Simulation summary

ZrRuPtSi2 (space group I-4m2); DFT-PBE; lattice constant a 3.976 Å; lattice constant c 9.989 Å; density 9.328 g/cm³; mean distance to the nearest neighbour 2.492 Å
FeNiTi₂O₆ (space group R3, #146); DFT-PBE; lattice constant a 5.091 Å; lattice constant c 13.90 Å; density 4.890 g/cm³; mean distance to the nearest neighbour 1.929 Å; shortest distance from Ni to its first shell of neighbours 2.064 Å; longest distance from Ni to its first shell of neighbours 2.125 Å
BiSbSe3, sheet; DFT-PBEsol; lattice constant a 4.048 Å; mean distance to the nearest neighbour 2.844 Å; height between the outermost atoms 6.917 Å
HfReS₂Te₂ (space group Imm2, #44); DFT-PBE; lattice constant a 6.893 Å; lattice constant b 8.157 Å; lattice constant c 10.70 Å; density 7.554 g/cm³; mean distance to the nearest neighbour 2.547 Å; shortest distance from Hf to its first shell of neighbours 2.438 Å
Ca₃PbF₈ (space group Cmmm, #65), (001) in-plane biaxial strain of +1.5%; DFT-PBE; lattice constant a 8.092 Å; lattice constant b 11.50 Å; lattice constant c 3.917 Å; density 4.369 g/cm³; mean distance to the nearest neighbour 2.412 Å; shortest distance from Pb to its first shell of neighbours 2.531 Å
zirconium titanate (ZrTiO₄) (space group I-4m2, #119), uniaxial [110] strain of +2.4%; DFT-PBEsol; lattice constant a 3.904 Å; lattice constant c 10.05 Å; density 4.404 g/cm³; mean distance to the nearest neighbour 1.978 Å; shortest distance from Ti to its first shell of neighbours 1.956 Å; longest distance from Ti to its first shell of neighbours 1.984 Å [expt.: unstrained ZrTiO4 (orthorhombic, Pbcn): density 5.15 g/cm³ (theoretical density from unit cell)]
ZrVSe₄ (space group Pc, #7); DFT-PBEsol; lattice constant a 6.239 Å; lattice constant b 6.321 Å; lattice constant c 6.541 Å; density 5.978 g/cm³; mean distance to the nearest neighbour 2.521 Å; β of the conventional cell 99.41 °
InGaSSe (space group R3m, #160), (0001) in-plane biaxial strain of +0.8%; PBE+D3(BJ); lattice constant a 3.850 Å; lattice constant c 23.86 Å; density 4.806 g/cm³; mean distance to the nearest neighbour 2.515 Å; shortest distance from S to its first shell of neighbours 2.530 Å; longest distance from S to its first shell of neighbours 2.530 Å
Mo₂Si₅C₇ (space group R3m, #160), pressure: 8 GPa; DFT-PBEsol; lattice constant a 3.054 Å; lattice constant c 55.13 Å; density 4.657 g/cm³; mean distance to the nearest neighbour 1.888 Å; shortest distance from Si to its first shell of neighbours 1.863 Å; longest distance from Si to its first shell of neighbours 1.889 Å
GeSi₂N₄ (space group P2₁/m, #11), (001) in-plane biaxial strain of -2%; DFT-PBEsol; lattice constant a 7.610 Å; lattice constant b 2.916 Å; lattice constant c 7.862 Å; density 4.015 g/cm³; mean distance to the nearest neighbour 1.744 Å; shortest distance from Si to its first shell of neighbours 1.726 Å
paratellurite (tellurium(IV) oxide); DFT-PBE; lattice constant a 4.976 Å; lattice constant c 7.629 Å; density 5.612 g/cm³ [expt.: a = 4.81, c = 7.613 Å (paratellurite, tetragonal), density 6 g/cm³ (α (paratellurite), single crystal)]
Ti₂SiGe (space group Pmmm, #47), uniaxial [100] strain of +0.8%; DFT-PBEsol; lattice constant a 3.655 Å; lattice constant b 3.765 Å; lattice constant c 4.321 Å; density 5.486 g/cm³; mean distance to the nearest neighbour 2.624 Å; shortest distance from Ti to its first shell of neighbours 2.624 Å
In₆PNAs₄ (space group Pmm2, #25), (001) in-plane biaxial strain of +1.2%; DFT-PBEsol; lattice constant a 4.191 Å; lattice constant b 12.71 Å; lattice constant c 5.728 Å; density 5.626 g/cm³; mean distance to the nearest neighbour 2.457 Å; shortest distance from As to its first shell of neighbours 2.610 Å
RuCoNi₃Al₅ (space group Amm2, #38); DFT-PBE; lattice constant a 2.974 Å; lattice constant b 4.075 Å; lattice constant c 20.38 Å; density 6.332 g/cm³; mean distance to the nearest neighbour 2.499 Å; shortest distance from Ni to its first shell of neighbours 2.493 Å
γ′-Fe₃NiN, pressure: 1.5 GPa; DFT-PBEsol; lattice constant a 3.705 Å; density 7.844 g/cm³; mean distance to the nearest neighbour 2.006 Å; shortest distance from N to its first shell of neighbours 1.852 Å; longest distance from N to its first shell of neighbours 1.852 Å; change in volume -0.883 % [expt.: Fe3NiN (cubic, Fe4N type, Pm-3m) at ambient pressure: a = 3.784 Å]
Nb₃W₃C₅ (space group Cm, #8), (001) in-plane biaxial strain of +1.6%; DFT-r2SCAN; lattice constant a 5.489 Å; lattice constant b 9.574 Å; lattice constant c 5.337 Å; density 11.26 g/cm³; mean distance to the nearest neighbour 2.114 Å; shortest distance from Nb to its first shell of neighbours 2.080 Å
tantalum(IV) selenide (TaSe₂) (space group P6₃/mmc, #194); PBE+D3(BJ); lattice constant a 3.425 Å; lattice constant c 12.69 Å; density 8.732 g/cm³; mean distance to the nearest neighbour 2.596 Å; shortest distance from Ta to another atom 2.596 Å [expt.: a = 3.43, c = 12.71 Å (powder X-ray diffraction), density 8.66 g/cm³ (2H)]
Pt3PdGeSi3 (space group Pm); DFT-PBE; lattice constant a 5.699 Å; lattice constant b 3.616 Å; lattice constant c 6.084 Å; density 11.24 g/cm³; mean distance to the nearest neighbour 2.453 Å; β of the conventional cell 90.09 °
theta-Ni2Si (space group P63/mmc); DFT-PBEsol; lattice constant a 3.870 Å; lattice constant c 4.916 Å; density 7.575 g/cm³; mean distance to the nearest neighbour 2.309 Å [expt.: a = 3.836, c = 4.948 Å (diffraction), density 7.88 g/cm³ (θ, hexagonal, X-ray)]
TaWS₂Se₂, two-dimensional (2D) nanosheet, uniaxially strained in-plane by +1.6%, normal to a shortest lattice vector; DFT-PBEsol; lattice constant a 3.283 Å; lattice constant b 5.795 Å; mean distance to the nearest neighbour 2.459 Å; height between the outermost atoms 3.420 Å; shortest distance from W to its first shell of neighbours 2.408 Å; longest distance from W to its first shell of neighbours 2.558 Å
ScLaBiFeO₆ (space group R3, #146); DFT-PBEsol; lattice constant a 5.657 Å; lattice constant c 13.83 Å; density 7.078 g/cm³; mean distance to the nearest neighbour 2.073 Å
trimagnesium diantimonide (Mg₃Sb₂) (space group P-3m1, #164), uniaxial [0001] strain of -1.6%; DFT-PBEsol; lattice constant a 4.572 Å; lattice constant c 7.065 Å; density 4.109 g/cm³; mean distance to the nearest neighbour 2.875 Å; shortest distance from Sb to its first shell of neighbours 2.826 Å; longest distance from Sb to its first shell of neighbours 3.073 Å [expt.: unstrained Mg3Sb2 (La2O3 type, P-3m1): a = 4.58, c = 7.24 Å; unstrained Mg3Sb2 (P-3m1): density 4.088 g/cm³ (298 K)]
V4Fe4Ga7 (space group I4/mmm); DFT-PBE; lattice constant a 12.96 Å; lattice constant c 4.944 Å
rhenium diboride (ReB₂) (space group P6₃/mmc, #194), pressure: 8 GPa; DFT-PBEsol; lattice constant a 2.936 Å; lattice constant c 13.86 Å; density 13.34 g/cm³; mean distance to the nearest neighbour 1.884 Å; mean distance from the Re site to its 10 nearest neighbours 2.310 Å [expt.: ReB2 (hexagonal, P63/mmc) at ambient pressure: density 12.68 g/cm³ (theoretical density from lattice)]
WMo (space group Imma, #74), uniaxial [010] strain of +2.4%; DFT-PBEsol; lattice constant a 3.130 Å; lattice constant b 4.554 Å; lattice constant c 8.805 Å; density 14.81 g/cm³; mean distance to the nearest neighbour 2.700 Å; shortest distance from W to its first shell of neighbours 2.700 Å
VFeCoGe (space group F-43m, #216), uniaxial [111] strain of -0.75%; DFT-PBE; lattice constant a 5.755 Å; density 8.307 g/cm³; mean distance to the nearest neighbour 2.472 Å; shortest distance from Ge to its first shell of neighbours 2.474 Å; longest distance from Ge to its first shell of neighbours 2.498 Å; mean transverse strain 0.212 %
ScV₂N₂Br (space group P-6m2, #187), uniaxial [1-100] strain of +3%; DFT-PBEsol; lattice constant a 3.135 Å; lattice constant c 9.230 Å; density 5.480 g/cm³; mean distance to the nearest neighbour 2.087 Å; shortest distance from V to its first shell of neighbours 1.975 Å; longest distance from V to its first shell of neighbours 2.004 Å
diamond cubic elemental silicon; DFT-PBEsol; lattice constant a 5.440 Å; density 2.317 g/cm³; mean distance to the nearest neighbour 2.356 Å [expt.: a = 5.43 Å (face-centred cubic), density 2.3 g/cm³ (bulk)]
TiTaNbN₃ (space group Pmm2, #25), uniaxial [001] strain of +1%; DFT-PBEsol; lattice constant a 2.900 Å; lattice constant b 8.402 Å; lattice constant c 5.094 Å; density 9.731 g/cm³; mean distance to the nearest neighbour 2.182 Å; shortest distance from Ta to its first shell of neighbours 2.178 Å
MgGeO₂ (space group Cmc2₁, #36); DFT-PBEsol; lattice constant a 4.265 Å; lattice constant b 4.483 Å; lattice constant c 9.902 Å; density 4.524 g/cm³; mean distance to the nearest neighbour 1.933 Å
Ba₃SrNb₂O₉ (space group P6₃/mmc, #194), pressure: 2 GPa; DFT-PBE; lattice constant a 6.028 Å; lattice constant c 15.85 Å; density 5.524 g/cm³; mean distance to the nearest neighbour 2.164 Å; shortest distance from Ba to its first shell of neighbours 2.751 Å; longest distance from Ba to its first shell of neighbours 3.037 Å [expt.: Ba3SrNb2O9 (P63/mmc) at ambient pressure: a = 6.064, c = 15.38 Å (diffraction)]
TiTaO₄ (space group Cmmm, #65), pressure: 10 GPa; DFT-PBEsol; lattice constant a 6.544 Å; lattice constant b 6.661 Å; lattice constant c 2.942 Å; density 7.583 g/cm³; mean distance to the nearest neighbour 1.964 Å; shortest distance from O to its first shell of neighbours 1.962 Å